Relaxed structures from a DFT study of Be on Zr's site in ZrO2 (P42/nmc)

They can include metastable forms and reference structures, such as a clean host or a free molecule. Learned potentials proposed many of the starting structures, and made any amorphous part.

A periodic cell (BeO40Zr19, charge +2), relaxed in r2SCAN with forces of up to 0.35 eV/Å left:
60
Lattice="3.6008 7.2017 -5.2272 3.6008 7.2017 5.2272 7.2017 -3.6008 -5.2272" pbc="T T T"
O 9.984 2.882 -8.087
O 9.991 6.031 -8.09
O 7.989 4.436 -7.668
Zr 6.232 4.448 -6.589
Zr 9.758 4.509 -6.527
O 10.013 2.691 -5.476
O 6.271 6.207 -5.496
O 13.487 9.861 -5.47
O 6.321 2.808 -5.423
O 9.836 6.333 -5.412
O 8.029 0.995 -5.102
O 4.36 4.452 -5.067
O 8.181 4.469 -5.061
O 11.897 7.941 -5.08
O 7.877 8.129 -4.784
Zr 8.044 -0.792 -4.098
Zr 4.542 2.645 -3.951
Zr 4.486 6.171 -4.023
Zr 7.991 6.237 -4.017
Zr 8.063 2.695 -3.906
Zr 11.704 9.842 -3.948
Zr 8.039 9.947 -3.928
Zr 11.495 6.429 -3.749
O 6.21 10.207 -3.098
O 9.894 2.628 -2.859
O 9.619 6.776 -2.861
O 6.31 2.777 -2.811
O 6.256 6.479 -2.824
O 9.796 9.757 -2.831
O 7.998 0.924 -2.463
O 8.142 11.77 -2.494
O 4.529 4.538 -2.448
O 8.122 4.562 -2.442
O 11.754 8.167 -2.446
O 4.51 0.876 -2.192
O 7.539 8.53 -1.685
Be 6.288 7.421 -1.459
Zr 6.299 11.597 -1.461
Zr 2.755 4.567 -1.396
Zr 2.642 0.893 -1.309
Zr 6.332 0.88 -1.307
Zr 9.835 4.393 -1.267
Zr 6.326 4.476 -1.287
O 4.764 8.149 -1.21
Zr 9.839 8.153 -1.204
O 7.16 9.641 -0.778
O 2.625 2.77 -0.453
O 10.043 6.217 -0.375
O 6.431 6.334 -0.27
O 6.4 2.617 -0.208
O 4.601 4.476 0.156
O 8.11 4.459 0.209
O 4.582 8.2 0.267
O 1.002 0.864 0.384
O 8.642 8.001 0.566
Zr 4.507 6.242 1.257
Zr 8.06 6.239 1.313
O 6.274 9.872 2.106
O 6.267 6.423 2.343
O 4.357 8.238 2.815

A periodic cell (BeO40Zr19), relaxed in r2SCAN with forces of up to 0.16 eV/Å left:
60
Lattice="3.6008 7.2017 -5.2272 3.6008 7.2017 5.2272 7.2017 -3.6008 -5.2272" pbc="T T T"
O 9.913 2.76 -8.11
O 8.069 4.452 -7.663
Zr 6.352 4.434 -6.579
Zr 10.036 4.497 -6.52
O 9.963 2.616 -5.509
O 6.332 6.201 -5.517
O 13.46 9.906 -5.462
O 6.317 2.773 -5.435
O 9.797 6.376 -5.443
O 8.203 4.411 -5.052
O 7.983 0.884 -4.989
O 4.358 4.5 -4.992
O 11.883 7.96 -4.999
O 7.882 8.109 -4.679
Zr 8.057 6.156 -4.041
Zr 8.083 -0.944 -3.927
Zr 4.548 2.674 -3.939
Zr 8.116 2.652 -3.896
Zr 4.494 6.244 -3.911
Zr 11.681 9.816 -3.921
Zr 8.081 9.974 -3.92
Zr 11.481 6.336 -3.78
O 6.265 10.374 -3.133
O 9.952 2.642 -2.867
O 6.354 6.289 -2.865
O 6.325 -1.001 -2.814
O 6.33 2.796 -2.839
O 9.647 6.662 -2.796
O 9.83 9.736 -2.813
O 8.052 0.979 -2.354
O 4.509 4.524 -2.395
O 8.16 4.504 -2.429
O 11.706 8.128 -2.357
O 8.232 11.79 -2.43
O 4.515 1.022 -2.159
O 4.68 8.081 -2.22
Be 6.134 7.491 -1.669
O 7.472 8.589 -1.727
Zr 2.714 4.511 -1.392
Zr 6.382 11.674 -1.428
Zr 2.668 0.87 -1.276
Zr 6.343 0.921 -1.302
Zr 9.848 4.415 -1.272
Zr 6.319 4.532 -1.296
Zr 9.872 8.098 -1.145
O 7.054 9.654 -0.784
O 2.689 2.738 -0.421
O 6.242 6.443 -0.372
O 6.358 2.63 -0.195
O 9.972 6.171 -0.24
O 4.643 4.5 0.192
O 8.005 4.486 0.213
O 1.017 0.841 0.331
O 4.202 8.181 0.402
O 8.557 8.022 0.548
Zr 4.554 6.326 1.205
Zr 8.12 6.227 1.316
O 6.256 9.9 2.064
O 6.323 6.484 2.298
O 4.415 8.266 2.962

A periodic cell (BeO96Zr47), relaxed in r2SCAN:
144
Lattice="0 -7.2017 10.4544 7.2017 -10.8025 0 7.2017 10.8025 0" pbc="T T T"
O 8.075 -6.313 0.239
O 4.48 -2.823 0.207
O 11.703 0.879 0.244
O 4.485 4.547 0.223
O 4.497 -6.358 0.27
O 8.043 -2.677 0.31
O 11.701 -2.694 0.272
O 0.941 0.876 0.278
O 8.02 0.878 0.277
O 8.058 4.445 0.281
O 8.131 8.086 0.264
O 4.411 0.892 0.486
Zr 4.483 -1.046 1.197
Zr 8.105 -8.113 1.271
Zr 4.468 -4.585 1.309
Zr 8.071 -4.525 1.283
Zr 11.715 -4.485 1.303
Zr 0.933 -0.914 1.319
Zr 11.706 -0.904 1.311
Zr 11.691 2.642 1.322
Zr 4.441 2.775 1.292
Zr 8.103 6.269 1.264
Zr 7.998 -0.877 1.37
Zr 8.03 2.651 1.356
O 9.841 -7.62 2.131
O 2.676 -4.585 2.326
O 6.254 -4.471 2.33
O 9.887 -4.471 2.329
O 9.88 -0.884 2.276
O 13.534 -0.854 2.33
O 2.794 -0.827 2.348
O 9.884 2.682 2.316
O 6.337 6.405 2.327
O 6.34 -8.149 2.361
O 6.117 -0.61 2.371
O 6.196 2.524 2.391
O 4.495 -2.702 2.841
O 4.588 4.609 2.828
O 4.493 -6.345 2.886
O 8.026 -6.176 2.899
O 11.699 -2.654 2.88
O 0.952 -2.62 2.873
O 8.022 -2.604 2.894
O 8.12 0.892 2.909
O 11.735 0.903 2.872
O 8.042 4.431 2.877
O 8.282 -9.942 2.956
O 3.833 1.414 3.48
Be 2.536 0.304 3.559
Zr 9.926 -6.324 3.819
Zr 6.45 -9.903 3.903
Zr 6.271 -6.354 3.887
Zr 2.661 -6.286 3.942
Zr 9.87 -2.71 3.908
Zr 13.518 -2.686 3.884
Zr 9.947 0.885 3.884
Zr 6.291 4.528 3.942
Zr 6.261 -2.805 3.953
Zr 2.713 -2.613 3.957
Zr 6.319 0.894 4.027
O 10.6 -8.36 4.468
O 6.291 -11.714 4.926
O 2.7 -4.463 4.922
O 9.911 -4.501 4.914
O 6.414 -1.016 4.914
O 9.841 -0.908 4.927
O 2.668 -0.752 4.863
O 9.868 2.671 4.942
O 6.243 -8.07 4.989
O 6.346 -4.602 4.986
O 13.511 -4.485 4.955
O 6.368 2.784 4.983
O 4.457 -9.923 5.487
O 8.355 -6.474 5.46
O 4.407 -6.309 5.536
O 11.645 -6.303 5.47
O 8.132 -2.793 5.512
O 0.932 -2.672 5.477
O 4.505 -2.718 5.473
O 11.686 -2.703 5.481
O 8.004 0.892 5.496
O 8.167 4.532 5.503
O 7.898 -9.86 5.562
O 4.965 0.825 5.685
Zr 8.108 -11.661 6.484
Zr 11.762 -8.152 6.479
Zr 4.448 -8.146 6.513
Zr 8.139 -4.603 6.492
Zr 0.903 -4.468 6.527
Zr 11.694 -4.509 6.497
Zr 8.081 -0.956 6.498
Zr 4.51 -0.92 6.539
Zr 11.703 -0.913 6.52
Zr 8.092 2.706 6.516
Zr 7.971 -8.149 6.614
Zr 4.492 -4.526 6.572
O 9.899 -8.174 7.351
O 9.897 -11.717 7.538
O 2.687 -4.486 7.544
O 9.895 -0.916 7.542
O 6.299 -11.698 7.553
O 2.682 -8.101 7.572
O 6.217 -8.089 7.63
O 6.331 -4.547 7.563
O 9.905 -4.549 7.554
O 13.487 -4.511 7.552
O 6.303 -0.967 7.577
O 6.321 2.696 7.596
O 8.088 -13.52 8.088
O 4.481 -9.923 8.087
O 8.081 -9.889 8.139
O 8.088 -6.354 8.112
O 0.894 -6.294 8.114
O 11.705 -6.343 8.088
O 4.501 -2.739 8.093
O 8.111 -2.735 8.108
O 11.691 -2.718 8.105
O 8.089 0.867 8.09
O 4.484 -6.248 8.205
O 4.493 0.879 8.153
Zr 6.303 -13.55 9.128
Zr 2.672 -9.973 9.109
Zr 6.272 -9.96 9.148
Zr 9.896 -9.908 9.142
Zr 9.926 -6.306 9.112
Zr 13.496 -6.335 9.132
Zr 9.894 -2.756 9.132
Zr 2.691 -2.702 9.124
Zr 6.309 -2.713 9.13
Zr 6.303 0.896 9.142
Zr 2.672 -6.334 9.166
Zr 6.304 -6.303 9.184
O 9.893 -8.1 10.101
O 2.704 -4.511 10.12
O 6.316 -15.34 10.179
O 6.314 -11.75 10.169
O 9.854 -11.693 10.169
O 2.732 -8.162 10.17
O 6.218 -8.138 10.208
O 13.534 -8.118 10.194
O 6.231 -4.506 10.205
O 9.884 -4.55 10.171
O 9.856 -0.965 10.161
O 6.32 -0.908 10.174

A periodic cell (BeO40Zr19, charge +1, atomic moments summing to 0.9 μB), relaxed in r2SCAN with forces of up to 0.18 eV/Å left:
60
Lattice="3.6008 7.2017 -5.2272 3.6008 7.2017 5.2272 7.2017 -3.6008 -5.2272" pbc="T T T"
O 9.954 2.833 -8.103
O 8.026 4.442 -7.667
Zr 6.294 4.44 -6.594
Zr 9.893 4.512 -6.49
O 9.945 2.632 -5.493
O 6.29 6.189 -5.491
O 13.506 9.895 -5.47
O 6.326 2.787 -5.438
O 9.781 6.393 -5.439
O 7.997 0.945 -5.062
O 8.201 4.45 -5.053
O 4.355 4.452 -5.049
O 11.893 7.959 -5.048
O 4.681 8.064 -4.717
O 7.852 8.127 -4.726
Zr 8.055 -0.818 -4.011
Zr 4.54 2.636 -3.951
Zr 4.491 6.157 -3.979
Zr 8.027 6.207 -4.03
Zr 8.098 2.679 -3.916
Zr 11.696 9.831 -3.932
Zr 8.068 9.972 -3.936
Zr 11.498 6.373 -3.783
O 6.253 10.308 -3.123
O 9.929 2.645 -2.865
O 6.35 -1.088 -2.837
O 6.319 2.781 -2.834
O 6.312 6.347 -2.828
O 9.636 6.698 -2.824
O 9.817 9.746 -2.832
O 8.193 11.784 -2.471
O 8.029 0.944 -2.421
O 4.511 4.522 -2.435
O 8.134 4.521 -2.444
O 11.727 8.149 -2.41
O 4.5 0.964 -2.182
O 4.751 8.094 -1.768
O 7.529 8.546 -1.721
Be 6.235 7.444 -1.553
Zr 6.351 11.635 -1.451
Zr 2.722 4.544 -1.401
Zr 2.658 0.88 -1.251
Zr 6.333 0.92 -1.324
Zr 9.822 4.412 -1.282
Zr 6.316 4.515 -1.3
Zr 9.853 8.116 -1.188
O 7.116 9.626 -0.791
O 2.665 2.766 -0.447
O 10.032 6.184 -0.304
O 6.355 6.399 -0.295
O 6.364 2.629 -0.206
O 4.626 4.509 0.162
O 8.055 4.471 0.202
O 4.258 8.184 0.375
O 8.613 7.996 0.551
Zr 4.539 6.298 1.229
Zr 8.077 6.228 1.318
O 6.259 9.882 2.046
O 6.296 6.453 2.336
O 4.404 8.271 2.974

A periodic cell (BeO40Zr19, charge +3, atomic moments summing to 0.9 μB), relaxed in r2SCAN with forces of up to 0.29 eV/Å left:
60
Lattice="3.6008 7.2017 -5.2272 3.6008 7.2017 5.2272 7.2017 -3.6008 -5.2272" pbc="T T T"
O 9.999 2.877 -8.087
O 9.985 6.039 -8.069
O 7.975 4.398 -7.692
Zr 6.224 4.434 -6.598
Zr 9.741 4.518 -6.539
O 10.014 2.725 -5.462
O 6.235 6.182 -5.488
O 13.486 9.904 -5.477
O 6.306 2.803 -5.403
O 9.825 6.34 -5.392
O 8.071 0.998 -5.107
O 8.161 4.479 -5.088
O 11.905 7.949 -5.107
O 7.851 8.125 -4.761
O 5.079 0.792 -4.639
Zr 8.075 -0.799 -4.068
Zr 4.466 6.133 -4.072
Zr 7.997 6.236 -4.009
Zr 8.041 9.991 -3.985
Zr 4.585 2.631 -3.871
Zr 8.07 2.72 -3.928
Zr 11.699 9.859 -3.944
Zr 11.502 6.441 -3.761
O 6.24 10.177 -3.059
O 9.89 2.636 -2.855
O 6.344 2.78 -2.772
O 6.228 6.475 -2.822
O 9.626 6.753 -2.817
O 9.748 9.713 -2.803
O 7.999 0.922 -2.488
O 4.532 4.508 -2.484
O 8.12 4.574 -2.462
O 11.776 8.172 -2.458
O 8.14 11.779 -2.518
O 4.52 0.922 -2.174
O 7.52 8.52 -1.59
Be 6.145 7.324 -1.483
Zr 6.267 11.724 -1.512
Zr 2.775 4.608 -1.388
Zr 2.641 0.894 -1.293
Zr 6.354 0.876 -1.303
Zr 9.826 4.449 -1.289
Zr 6.339 4.465 -1.292
Zr 9.929 8.14 -1.174
O 4.751 8.174 -1.238
O 7.117 9.48 -0.733
O 2.657 2.784 -0.455
O 10.081 6.212 -0.337
O 6.402 6.353 -0.272
O 6.379 2.617 -0.179
O 4.602 4.519 0.12
O 7.885 11.574 0.1
O 8.091 4.475 0.189
O 4.607 8.231 0.228
O 1.031 0.863 0.404
Zr 8.08 6.242 1.309
Zr 4.54 6.286 1.258
O 6.276 9.833 2.067
O 6.293 6.428 2.352
O 4.361 8.221 2.798

A periodic cell (BeO96Zr47, charge +3, atomic moments summing to 0.8 μB), relaxed in r2SCAN with forces of up to 0.11 eV/Å left:
144
Lattice="0 -7.2017 10.4544 7.2017 -10.8025 0 7.2017 10.8025 0" pbc="T T T"
O 4.541 -6.346 0.245
O 8.111 -6.191 0.154
O 4.449 -2.778 0.18
O 8.029 -2.607 0.203
O 8.031 0.894 0.232
O 11.783 0.9 0.229
O 8.069 4.425 0.248
O 4.45 4.592 0.166
O 8.131 8.008 0.201
O 11.793 -2.662 0.272
O 0.997 0.921 0.495
O 4.326 0.927 0.476
Zr 8.12 -7.939 1.196
Zr 4.477 -4.551 1.249
Zr 8.05 -4.414 1.236
Zr 0.907 -1.02 1.213
Zr 4.417 -1.005 1.204
Zr 4.416 2.847 1.218
Zr 11.741 -4.443 1.259
Zr 11.716 -0.886 1.295
Zr 7.944 -0.845 1.347
Zr 8.001 2.654 1.343
Zr 11.711 2.672 1.31
Zr 8.109 6.221 1.266
O 9.847 -7.818 2.241
O 9.858 -0.898 2.25
O 2.701 -4.619 2.338
O 9.888 -4.467 2.308
O 6.24 -4.431 2.302
O 9.869 2.7 2.301
O 6.337 6.394 2.326
O 6.414 -8.282 2.393
O 2.669 -0.659 2.358
O 13.604 -0.704 2.364
O 6.08 -0.574 2.36
O 6.138 2.519 2.385
O 8.02 -6.19 2.78
O 4.455 -2.65 2.799
O 0.968 -2.649 2.824
O 8.02 -2.611 2.822
O 11.647 0.898 2.833
O 4.555 4.589 2.775
O 4.549 -6.432 2.872
O 11.741 -2.597 2.864
O 8.095 0.895 2.86
O 8.033 4.413 2.869
Zr 9.892 -6.187 3.743
Be 2.579 0.087 3.736
O 3.892 1.322 3.704
Zr 6.165 -9.937 3.948
Zr 2.687 -6.364 3.907
Zr 6.313 -6.418 3.894
Zr 2.724 -2.785 3.934
Zr 6.256 -2.849 3.926
Zr 9.877 -2.662 3.851
Zr 13.544 -2.733 3.905
Zr 9.858 0.873 3.867
Zr 6.259 4.479 3.911
O 8.379 -9.918 4.006
Zr 6.333 0.863 4.054
O 10.716 -8.511 4.548
O 2.767 -4.556 4.934
O 6.448 -4.648 4.932
O 9.955 -4.452 4.878
O 13.508 -4.549 4.942
O 6.423 -1.043 4.896
O 2.861 -0.935 4.902
O 9.922 -0.904 4.923
O 6.421 -11.727 4.97
O 6.38 -8.126 5.042
O 9.93 2.628 4.951
O 6.372 2.764 4.998
O 4.589 -9.942 5.441
O 8.419 -6.464 5.386
O 11.598 -6.358 5.412
O 0.96 -2.769 5.441
O 4.603 -2.824 5.439
O 8.061 0.871 5.443
O 8.273 -9.888 5.476
O 4.506 -6.365 5.511
O 8.162 -2.771 5.458
O 11.777 -2.714 5.458
O 8.211 4.478 5.517
O 5.055 0.788 5.768
Zr 8.105 -11.827 6.524
Zr 4.464 -8.156 6.537
Zr 8.157 -4.555 6.462
Zr 11.721 -4.548 6.456
Zr 4.538 -1.008 6.496
Zr 8.083 -0.963 6.495
Zr 11.708 -0.959 6.526
Zr 8.134 2.666 6.528
Zr 11.857 -8.16 6.552
Zr 8.005 -8.056 6.63
Zr 0.922 -4.557 6.556
Zr 4.5 -4.584 6.572
O 9.937 -8.177 7.321
O 9.929 -11.729 7.53
O 6.355 -4.593 7.539
O 9.937 -4.591 7.523
O 13.502 -4.514 7.55
O 9.903 -0.934 7.532
O 6.314 -11.729 7.558
O 2.707 -8.122 7.583
O 6.236 -8.079 7.646
O 2.708 -4.487 7.552
O 6.335 -0.991 7.581
O 6.396 2.708 7.634
O 8.104 -13.483 8.032
O 4.497 -9.943 8.047
O 8.073 -9.884 7.99
O 4.528 -2.746 8.048
O 8.11 0.846 8.045
O 8.119 -6.397 8.068
O 11.754 -6.363 8.063
O 8.135 -2.788 8.059
O 11.695 -2.719 8.068
O 0.928 -6.264 8.194
O 4.482 -6.267 8.202
O 4.521 0.923 8.166
Zr 6.3 -13.501 9.098
Zr 2.69 -9.987 9.084
Zr 6.285 -9.902 9.116
Zr 9.895 -9.856 9.06
Zr 9.967 -6.29 9.089
Zr 9.913 -2.764 9.115
Zr 6.329 -2.708 9.095
Zr 2.721 -2.614 9.092
Zr 6.328 0.877 9.132
Zr 2.702 -6.293 9.237
Zr 6.324 -6.29 9.152
Zr 13.508 -6.305 9.162
O 9.886 -11.601 10.145
O 9.976 -8.082 10.07
O 2.67 -4.428 10.126
O 6.376 -15.284 10.175
O 6.29 -11.694 10.153
O 2.675 -8.175 10.178
O 6.169 -8.1 10.22
O 13.617 -8.115 10.201
O 9.94 -4.55 10.161
O 6.206 -4.499 10.188
O 9.89 -0.985 10.156
O 6.315 -0.935 10.175

A periodic cell (BeO96Zr47, charge +2), relaxed in r2SCAN:
144
Lattice="0 -7.2017 10.4544 7.2017 -10.8025 0 7.2017 10.8025 0" pbc="T T T"
O 8.083 -6.163 0.148
O 4.542 -6.333 0.242
O 4.438 -2.755 0.174
O 8.046 -2.601 0.202
O 8.048 0.903 0.219
O 11.783 0.913 0.23
O 8.082 4.449 0.234
O 4.45 4.561 0.185
O 8.132 8.028 0.194
O 11.788 -2.657 0.258
O 4.342 0.943 0.436
O 1 0.936 0.504
Zr 8.096 -7.917 1.175
Zr 4.489 -4.535 1.241
Zr 11.733 -4.458 1.248
Zr 0.921 -0.997 1.215
Zr 4.411 -0.987 1.196
Zr 8.075 -4.396 1.255
Zr 11.707 -0.879 1.288
Zr 7.943 -0.83 1.344
Zr 8.019 2.672 1.319
Zr 11.703 2.684 1.304
Zr 4.426 2.812 1.274
Zr 8.121 6.239 1.259
O 9.83 -7.723 2.177
O 9.853 -0.871 2.233
O 2.714 -4.588 2.313
O 6.25 -4.42 2.303
O 9.898 -4.417 2.291
O 6.075 -0.533 2.325
O 9.87 2.718 2.293
O 6.345 6.434 2.302
O 6.403 -8.266 2.381
O 13.607 -0.69 2.353
O 2.691 -0.641 2.363
O 6.19 2.584 2.361
O 8.031 -6.178 2.798
O 0.978 -2.616 2.817
O 4.475 -2.623 2.795
O 8.017 -2.586 2.82
O 8.081 0.914 2.849
O 11.648 0.911 2.834
O 4.577 4.637 2.782
O 4.554 -6.408 2.864
O 11.744 -2.56 2.858
O 8.054 4.47 2.859
O 3.932 1.393 3.531
Be 2.73 0.236 3.739
Zr 9.942 -6.311 3.788
Zr 6.171 -9.916 3.943
Zr 6.327 -6.392 3.879
Zr 2.699 -6.324 3.905
Zr 6.265 -2.824 3.933
Zr 2.739 -2.699 3.931
Zr 9.886 -2.685 3.852
Zr 13.55 -2.696 3.875
Zr 9.842 0.887 3.857
Zr 6.283 4.523 3.905
O 8.4 -9.885 3.997
Zr 6.261 0.915 4.006
O 10.752 -8.326 4.47
O 6.432 -4.631 4.937
O 2.766 -4.504 4.908
O 9.926 -4.471 4.867
O 13.546 -4.493 4.93
O 6.418 -1 4.86
O 2.901 -0.871 4.902
O 9.903 -0.89 4.906
O 9.93 2.651 4.931
O 6.403 -11.711 4.96
O 6.359 -8.101 5.028
O 6.395 2.8 4.972
O 4.584 -9.923 5.441
O 8.401 -6.459 5.403
O 11.651 -6.282 5.44
O 4.607 -2.787 5.443
O 8.142 -2.754 5.449
O 0.984 -2.719 5.434
O 11.739 -2.695 5.444
O 8.055 0.903 5.432
O 8.252 -9.868 5.462
O 4.479 -6.336 5.506
O 8.217 4.513 5.511
O 5.028 0.828 5.721
Zr 8.155 -4.544 6.449
Zr 8.1 -11.792 6.52
Zr 4.442 -8.131 6.522
Zr 11.793 -8.136 6.473
Zr 0.916 -4.513 6.535
Zr 11.711 -4.502 6.467
Zr 4.519 -0.953 6.493
Zr 8.071 -0.926 6.459
Zr 11.69 -0.935 6.513
Zr 8.095 2.69 6.518
Zr 7.994 -8.049 6.625
Zr 4.494 -4.552 6.552
O 9.92 -8.145 7.35
O 6.305 -11.713 7.544
O 9.909 -11.715 7.528
O 6.339 -4.576 7.533
O 9.923 -4.56 7.52
O 2.702 -4.482 7.536
O 13.499 -4.483 7.537
O 9.883 -0.908 7.515
O 2.687 -8.114 7.564
O 6.225 -8.073 7.63
O 6.332 -0.978 7.552
O 6.341 2.718 7.598
O 8.099 -13.471 8.028
O 4.487 -9.931 8.042
O 8.069 -9.874 7.992
O 8.121 -2.781 8.05
O 8.087 0.872 8.038
O 8.101 -6.373 8.065
O 11.735 -6.324 8.065
O 4.519 -2.726 8.051
O 11.686 -2.687 8.067
O 4.5 0.886 8.134
O 0.902 -6.262 8.182
O 4.469 -6.267 8.185
Zr 6.295 -13.479 9.091
Zr 2.671 -9.967 9.07
Zr 6.273 -9.887 9.111
Zr 9.893 -9.851 9.066
Zr 6.303 -6.27 9.145
Zr 9.95 -6.288 9.082
Zr 13.482 -6.301 9.147
Zr 6.321 -2.704 9.086
Zr 9.894 -2.75 9.101
Zr 2.718 -2.616 9.087
Zr 6.303 0.893 9.117
Zr 2.682 -6.276 9.211
O 6.269 -11.671 10.143
O 9.902 -11.608 10.138
O 9.992 -8.073 10.065
O 9.944 -4.536 10.149
O 2.636 -4.425 10.103
O 9.891 -0.966 10.136
O 6.303 -0.927 10.148
O 6.368 -15.274 10.156
O 2.669 -8.151 10.166
O 6.182 -8.091 10.204
O 13.617 -8.103 10.184
O 6.228 -4.489 10.181

A periodic cell (BeO40Zr19, charge +2), relaxed in HSE06 with forces of up to 0.27 eV/Å left:
60
Lattice="3.6008 7.2017 -5.2272 3.6008 7.2017 5.2272 7.2017 -3.6008 -5.2272" pbc="T T T"
O 9.977 2.883 -8.101
O 9.99 6.025 -8.096
O 7.985 4.438 -7.653
Zr 6.231 4.447 -6.585
Zr 9.749 4.509 -6.525
O 10.012 2.69 -5.49
O 6.275 6.207 -5.497
O 13.491 9.865 -5.486
O 6.327 2.8 -5.437
O 9.833 6.337 -5.422
O 8.023 0.993 -5.093
O 4.368 4.457 -5.066
O 11.901 7.945 -5.067
O 8.191 4.47 -5.042
O 7.872 8.134 -4.766
Zr 8.047 -0.791 -4.099
Zr 4.543 2.646 -3.969
Zr 4.484 6.173 -4.022
Zr 7.999 6.241 -4.011
Zr 11.703 9.842 -3.951
Zr 8.061 2.695 -3.903
Zr 8.039 9.954 -3.927
Zr 11.507 6.433 -3.751
O 6.216 10.234 -3.108
O 9.893 2.632 -2.873
O 9.629 6.769 -2.863
O 6.306 2.779 -2.827
O 6.255 6.475 -2.825
O 9.793 9.754 -2.834
O 8.003 0.929 -2.451
O 8.143 11.778 -2.488
O 4.523 4.539 -2.441
O 8.116 4.559 -2.425
O 11.757 8.161 -2.445
O 4.512 0.87 -2.184
O 7.51 8.541 -1.66
Be 6.282 7.406 -1.45
Zr 6.304 11.608 -1.471
Zr 2.755 4.572 -1.4
Zr 2.649 0.893 -1.307
Zr 6.338 0.884 -1.311
Zr 9.832 4.4 -1.266
Zr 6.32 4.471 -1.289
O 4.757 8.139 -1.186
Zr 9.848 8.144 -1.202
O 7.151 9.631 -0.777
O 2.625 2.772 -0.467
O 10.052 6.218 -0.372
O 6.43 6.313 -0.28
O 6.405 2.617 -0.217
O 4.602 4.479 0.165
O 8.11 4.456 0.224
O 4.569 8.188 0.251
O 1.008 0.865 0.395
O 8.642 7.998 0.559
Zr 4.499 6.24 1.257
Zr 8.06 6.241 1.314
O 6.278 9.861 2.083
O 6.262 6.429 2.328
O 4.359 8.241 2.83

A periodic cell (BeO40Zr19), relaxed in HSE06 with forces of up to 0.15 eV/Å left:
60
Lattice="3.6008 7.2017 -5.2272 3.6008 7.2017 5.2272 7.2017 -3.6008 -5.2272" pbc="T T T"
O 9.908 2.757 -8.129
O 8.07 4.458 -7.643
Zr 6.358 4.435 -6.573
Zr 10.037 4.502 -6.513
O 9.964 2.617 -5.524
O 6.317 2.763 -5.454
O 6.347 6.206 -5.527
O 13.457 9.905 -5.482
O 9.792 6.383 -5.449
O 7.974 0.89 -4.975
O 8.198 4.417 -5.022
O 4.367 4.5 -4.99
O 11.879 7.96 -4.984
O 7.879 8.121 -4.673
Zr 4.547 2.668 -3.955
Zr 8.061 6.175 -4.034
Zr 8.09 -0.942 -3.934
Zr 8.115 2.657 -3.89
Zr 4.493 6.243 -3.909
Zr 11.679 9.816 -3.924
Zr 8.081 9.976 -3.916
Zr 11.496 6.335 -3.778
O 6.266 10.377 -3.136
O 9.954 2.643 -2.879
O 6.326 2.795 -2.856
O 6.349 6.289 -2.874
O 6.337 -1.005 -2.822
O 9.653 6.664 -2.796
O 9.831 9.739 -2.823
O 4.506 4.522 -2.391
O 8.155 4.505 -2.404
O 8.234 11.789 -2.417
O 8.062 0.985 -2.34
O 11.711 8.125 -2.346
O 4.516 1.012 -2.159
O 4.67 8.066 -2.213
Be 6.118 7.479 -1.668
O 7.443 8.591 -1.715
Zr 2.717 4.513 -1.394
Zr 6.389 11.675 -1.435
Zr 2.674 0.872 -1.276
Zr 6.347 0.922 -1.307
Zr 9.85 4.416 -1.272
Zr 6.312 4.533 -1.295
Zr 9.881 8.092 -1.143
O 7.039 9.635 -0.784
O 2.685 2.738 -0.435
O 6.219 6.429 -0.39
O 6.363 2.628 -0.208
O 9.973 6.17 -0.243
O 4.644 4.496 0.202
O 8.002 4.49 0.229
O 1.025 0.839 0.34
O 4.189 8.181 0.415
O 8.559 8.016 0.538
Zr 4.553 6.327 1.199
Zr 8.13 6.231 1.323
O 6.265 9.896 2.053
O 6.326 6.489 2.279
O 4.421 8.274 2.974

A periodic cell (BeO40Zr19, charge +2), relaxed in DD-RSH-CAM with forces of up to 0.14 eV/Å left:
60
Lattice="3.6008 7.2017 -5.2272 3.6008 7.2017 5.2272 7.2017 -3.6008 -5.2272" pbc="T T T"
O 9.977 2.875 -8.115
O 9.998 6.026 -8.102
O 7.985 4.442 -7.633
Zr 6.228 4.448 -6.583
Zr 9.752 4.513 -6.52
O 10.005 2.681 -5.503
O 6.284 6.207 -5.507
O 13.504 9.867 -5.501
O 6.326 2.804 -5.448
O 9.829 6.345 -5.43
O 8.012 0.992 -5.085
O 4.383 4.457 -5.063
O 11.893 7.949 -5.055
O 8.197 4.468 -5.03
O 7.871 8.134 -4.751
Zr 8.044 -0.791 -4.107
Zr 4.543 2.642 -3.982
Zr 4.489 6.17 -4.026
Zr 7.997 6.24 -4.011
Zr 11.705 9.842 -3.953
Zr 8.054 2.693 -3.902
Zr 8.038 9.958 -3.926
Zr 11.511 6.431 -3.745
O 6.218 10.257 -3.125
O 9.894 2.63 -2.89
O 9.625 6.758 -2.86
O 6.302 2.781 -2.842
O 6.258 6.479 -2.83
O 9.792 9.753 -2.846
O 8.147 11.78 -2.481
O 7.997 0.934 -2.439
O 4.522 4.546 -2.432
O 8.12 4.557 -2.413
O 11.761 8.153 -2.437
O 4.512 0.864 -2.174
O 7.492 8.553 -1.651
Zr 6.306 11.621 -1.479
Zr 2.756 4.572 -1.403
Be 6.28 7.405 -1.446
Zr 2.648 0.891 -1.308
Zr 6.336 0.886 -1.312
Zr 9.834 4.402 -1.266
Zr 6.323 4.473 -1.296
O 4.75 8.122 -1.16
Zr 9.852 8.142 -1.193
O 7.149 9.638 -0.781
O 2.622 2.771 -0.479
O 10.053 6.212 -0.371
O 6.438 6.311 -0.291
O 6.406 2.619 -0.231
O 4.605 4.476 0.172
O 8.121 4.456 0.242
O 4.552 8.178 0.256
O 1.016 0.864 0.412
O 8.63 7.994 0.557
Zr 4.5 6.235 1.256
Zr 8.064 6.237 1.318
O 6.277 9.861 2.065
O 6.266 6.431 2.317
O 4.36 8.244 2.848
